Simulation summary

zinc-blende GaSb
functional: TPSS
remark: without LO-TO splitting
maximum zone-center phonon frequency (no LO-TO splitting): 210 cm-1
experiment: highest zone-centre phonon 225.6 cm⁻¹ (zinc blende, Raman scattering)